Computed values

ordered LiNbSe₀.₅Te₁.₅ in P3m1, #156, P = 4 GPa by DFT-PBEsol => Hill shear modulus 48.61 GPa, isotropic Young's modulus in the Voigt–Reuss–Hill (VRH) scheme 120.9 GPa, elastic stiffness c11 150.8 GPa, elastic stiffness c12 43.36 GPa, elastic stiffness c13 53.26 GPa
Cu₆WTi₂ in P6/mmm, #191 by PET-MAD-S 1.6 (machine-learned potential) => Hill shear modulus 60.58 GPa, isotropic Young's modulus in the Voigt–Reuss–Hill (VRH) scheme 160.3 GPa, elastic stiffness c11 270.5 GPa, elastic stiffness c12 106.7 GPa, elastic stiffness c13 73.51 GPa, elastic stiffness c33 306.6 GPa
pyrite-type platinum diphosphide in Pa3̄, #205 by PET-MAD-S 1.6 (machine-learned potential) => Hill shear modulus 110.8 GPa, isotropic Young's modulus in the Voigt–Reuss–Hill (VRH) scheme 270.0 GPa, elastic stiffness c11 354.2 GPa, elastic stiffness c12 62.36 GPa, elastic stiffness c44 92.08 GPa, Poisson's ratio (Hill) 0.218
V7Mo in I4/mmm by PET-OMat-S (machine-learned potential) => Hill shear modulus 17.21 GPa, isotropic Young's modulus in the Voigt–Reuss–Hill (VRH) scheme 50.01 GPa, elastic stiffness c11 200.6 GPa, elastic stiffness c12 187.6 GPa, elastic stiffness c13 139.5 GPa, elastic stiffness c33 252.4 GPa
Ti₅Co₆Nb in Cmmm, #65 by DFT-r2SCAN (remark: doubtful) => Hill shear modulus 77.28 GPa, isotropic Young's modulus in the Voigt–Reuss–Hill (VRH) scheme 200.9 GPa, Poisson's ratio (Hill) 0.299, longitudinal sound velocity vl (polycrystalline) 6.208 km s⁻¹, transverse acoustic velocity vT in polycrystalline form 3.322 km s⁻¹, Debye characteristic temperature from elastic data 463.3 K
ZnAl2SnO6 in R3, R3 order with 77% unlike pairs by SevenNet-l3i5 (machine-learned potential) => Hill shear modulus 80.95 GPa, isotropic Young's modulus in the Voigt–Reuss–Hill (VRH) scheme 211.9 GPa, elastic stiffness c11 341.6 GPa, elastic stiffness c12 150.5 GPa, elastic stiffness c13 99.40 GPa, elastic stiffness c33 296.3 GPa
NbNaS₂ in P6̄m2, #187 by PET-OMat-S (machine-learned potential) => Hill shear modulus 40.41 GPa, isotropic Young's modulus in the Voigt–Reuss–Hill (VRH) scheme 103.4 GPa, elastic stiffness c11 144.0 GPa, elastic stiffness c12 57.45 GPa, elastic stiffness c13 37.14 GPa, elastic stiffness c33 153.0 GPa
SnLa₄AsTe₂ in P2/m, #10 by MACE-MPA-0 (machine-learned potential) => Hill shear modulus 29.28 GPa, isotropic Young's modulus in the Voigt–Reuss–Hill (VRH) scheme 73.73 GPa, Poisson's ratio (Hill) 0.259, longitudinal sound velocity vl (polycrystalline) 3.809 km s⁻¹, transverse acoustic velocity vT in polycrystalline form 2.173 km s⁻¹, Debye characteristic temperature from elastic data 222.8 K
ordered Mg₀.₇₅Zn₀.₂₅Se₀.₇₅Te₀.₂₅ in Pmm2, #25 by MACE-MPA-0 (machine-learned potential) => Hill shear modulus 18.64 GPa, isotropic Young's modulus in the Voigt–Reuss–Hill (VRH) scheme 49.33 GPa, Poisson's ratio (Hill) 0.323, longitudinal sound velocity vl (polycrystalline) 4.365 km s⁻¹, transverse acoustic velocity vT in polycrystalline form 2.230 km s⁻¹, Debye characteristic temperature from elastic data 245.4 K
Li₃PSSe₃ in Cm, #8 by PET-OMAD-S (machine-learned potential) => Hill shear modulus 9.35 GPa, isotropic Young's modulus in the Voigt–Reuss–Hill (VRH) scheme 25.43 GPa, Poisson's ratio (Hill) 0.359, longitudinal sound velocity vl (polycrystalline) 3.709 km s⁻¹, transverse acoustic velocity vT in polycrystalline form 1.739 km s⁻¹, Debye characteristic temperature from elastic data 209.5 K
ScKO₂ in P6₃/mmc, #194, P = 10 GPa by DFT-PBEsol => Hill shear modulus 81.57 GPa, isotropic Young's modulus in the Voigt–Reuss–Hill (VRH) scheme 207.2 GPa, elastic stiffness c11 281.5 GPa, elastic stiffness c12 99.41 GPa, elastic stiffness c13 80.23 GPa
cubic caesium lead chloride by DFT-PBEsol => Hill shear modulus 10.15 GPa, isotropic Young's modulus in the Voigt–Reuss–Hill (VRH) scheme 26.89 GPa, elastic stiffness c11 60.09 GPa, elastic stiffness c12 8.17 GPa, elastic stiffness c44 4.76 GPa; vs lab value: shear modulus 5.67 GPa (cubic perovskite, 323 K, Hill average of single-crystal constants, pulse ultrasonic elastic constants), C44 5.04 GPa (by ultrasound)
ordered Mg₂Cd₀.₅Hg₀.₅CuSe₄ in Pm, #6 by PET-MAD-S 1.6 (machine-learned potential) => Hill shear modulus 15.46 GPa, isotropic Young's modulus in the Voigt–Reuss–Hill (VRH) scheme 42.02 GPa, Poisson's ratio (Hill) 0.359, longitudinal sound velocity vl (polycrystalline) 3.838 km s⁻¹, transverse acoustic velocity vT in polycrystalline form 1.799 km s⁻¹, Debye characteristic temperature from elastic data 205.1 K
La₂SbSe in Imma, #74 by PET-OMat-S (machine-learned potential) => Hill shear modulus 29.76 GPa, isotropic Young's modulus in the Voigt–Reuss–Hill (VRH) scheme 76.47 GPa, max. Γ phonon freq. (computed cell) 159.8 cm^-1, energy relative to the R3̄m ordering 8.149 meV atom⁻¹, Poisson's ratio (Hill) 0.285, longitudinal sound velocity vl (polycrystalline) 3.980 km s⁻¹
Pt₂Co₄Ir in R3m, #160 by MACE-MPA-0 (machine-learned potential) => Hill shear modulus 113.7 GPa, isotropic Young's modulus in the Voigt–Reuss–Hill (VRH) scheme 294.9 GPa, elastic stiffness c11 450.0 GPa, elastic stiffness c12 178.9 GPa, elastic stiffness c13 137.7 GPa, elastic stiffness c33 390.3 GPa
Al₃In₄P₆Sb in R3m, #160, lattice parameters set to In₄Ga₃P₆Sb values by PET-OMat-S (machine-learned potential) => Hill shear modulus 32.68 GPa, isotropic Young's modulus in the Voigt–Reuss–Hill (VRH) scheme 83.09 GPa, elastic stiffness c11 108.3 GPa, elastic stiffness c12 38.35 GPa, elastic stiffness c13 32.20 GPa, elastic stiffness c33 123.2 GPa
Pd₂Ir in I4/mmm, #139 by PET-OMat-S (machine-learned potential) => Hill shear modulus 76.83 GPa, isotropic Young's modulus in the Voigt–Reuss–Hill (VRH) scheme 204.3 GPa, elastic stiffness c11 318.4 GPa, elastic stiffness c12 121.5 GPa, elastic stiffness c13 167.2 GPa, elastic stiffness c33 253.8 GPa
Al₄BN₄Sb in R3m, #160 by MACE-MPA-0 (machine-learned potential) => Hill shear modulus 21.99 GPa, isotropic Young's modulus in the Voigt–Reuss–Hill (VRH) scheme 61.96 GPa, elastic stiffness c11 268.2 GPa, elastic stiffness c12 147.9 GPa, elastic stiffness c13 42.85 GPa, elastic stiffness c33 132.1 GPa
Pt₅W in P6̄2m, #189 by PET-OMAD-S (machine-learned potential) => Hill shear modulus 75.02 GPa, isotropic Young's modulus in the Voigt–Reuss–Hill (VRH) scheme 206.4 GPa, elastic stiffness c11 390.2 GPa, elastic stiffness c12 233.7 GPa, elastic stiffness c13 202.9 GPa, elastic stiffness c33 435.6 GPa
Ga₄In₃Sb₃As₄ in R3m, #160 by PET-OMat-S (machine-learned potential) => Hill shear modulus 24.66 GPa, isotropic Young's modulus in the Voigt–Reuss–Hill (VRH) scheme 62.78 GPa, elastic stiffness c11 82.76 GPa, elastic stiffness c12 28.41 GPa, elastic stiffness c13 24.80 GPa, elastic stiffness c33 94.09 GPa
ZrPt6Ag in Cmmm, Cmmm order by SevenNet-l3i5 (machine-learned potential) => Hill shear modulus 58.87 GPa, isotropic Young's modulus in the Voigt–Reuss–Hill (VRH) scheme 161.8 GPa, max. Γ phonon freq. (computed cell) 194.7 cm^-1, energy relative to the P4/mmm ordering -6.064 meV atom⁻¹, Poisson's ratio (Hill) 0.375, longitudinal sound velocity vl (polycrystalline) 4.110 km s⁻¹
ordered Hf₀.₅Ti₁.₅BiP in P3m1, #156 by PET-MAD-S 1.6 (machine-learned potential) => Hill shear modulus 66.49 GPa, isotropic Young's modulus in the Voigt–Reuss–Hill (VRH) scheme 165.7 GPa, elastic stiffness c11 179.3 GPa, elastic stiffness c12 65.81 GPa, elastic stiffness c13 78.66 GPa, elastic stiffness c33 172.8 GPa
Al₄IrNiCo₂ in Pmm2, #25 by MACE-MPA-0 (machine-learned potential) => Hill shear modulus 94.95 GPa, isotropic Young's modulus in the Voigt–Reuss–Hill (VRH) scheme 245.7 GPa, Poisson's ratio (Hill) 0.294, longitudinal sound velocity vl (polycrystalline) 6.367 km s⁻¹, transverse acoustic velocity vT in polycrystalline form 3.439 km s⁻¹, Debye characteristic temperature from elastic data 494.7 K
PdCo₃Ca₂Ge₂P₂ in C2, #5 by PET-OMat-S (machine-learned potential) => Hill shear modulus 51.79 GPa, isotropic Young's modulus in the Voigt–Reuss–Hill (VRH) scheme 131.0 GPa, Poisson's ratio (Hill) 0.265, longitudinal sound velocity vl (polycrystalline) 5.223 km s⁻¹, transverse acoustic velocity vT in polycrystalline form 2.954 km s⁻¹, Debye characteristic temperature from elastic data 388.4 K